At the HSE06@PBE level, Al5PAs4 [I-4, no. 82] shows a calculated band gap of 2.12 eV.

At the HSE06@PBE level, the (100) surface of Ga3PAs2 [Imm2] (7.9 Å film) shows a calculated band gap of 1.71 eV.

When bulk Fe (phase not stated) is measured, the band gap is 0 eV (a metal, no gap). At the DFT (LDA) level, the (0001) facet of hcp iron (3.8 Å slab) (remark: doubtful) shows a calculated band gap of 0.00 eV.

At the DFT (r2SCAN) level, the (11-20) facet of tungsten dinitride [P-6m2, no. 187] (5.8 Å slab) shows a calculated band gap of 0.00 eV.

At the PBEsol0 level, the (010) facet of Ag3In2BiO6 [C2/m, no. 12] (15.3 Å slab) shows a calculated band gap of 3.23 eV.

At the HSE06@PBE level, a sheet of HfSn2S6 [R-3] (1 layer) shows a calculated band gap of 1.98 eV.

At the HSE06@PBE level, Sn4SSe2Te [Pm] shows a calculated band gap of 0.85 eV.

According to DFT (r2SCAN), the (010) facet of Sr2PdO3 [Immm, no. 71] (4.0 Å slab) has a calculated band gap of 0.95 eV.

At the DFT (LDA) level, In3GaS4 [Cm, no. 8] shows a calculated band gap of 0.76 eV.

At the GW (G₀W₀@PBE) level, Ba2TiSnO6 [Fm-3m, no. 225] shows a calculated band gap of 4.27 eV.

As measured, GaTe (P63/mmc) has a smallest direct gap of 1.45 eV (film, optical transmission). At the PBE+D3(BJ) level, a sheet of hexagonal GaTe [P63/mmc] (2 layers) shows a calculated band gap of 0.83 eV.

At the DFT (PBEsol) level, VNb2N3 [P-62m, no. 189] shows a calculated band gap of 0.00 eV.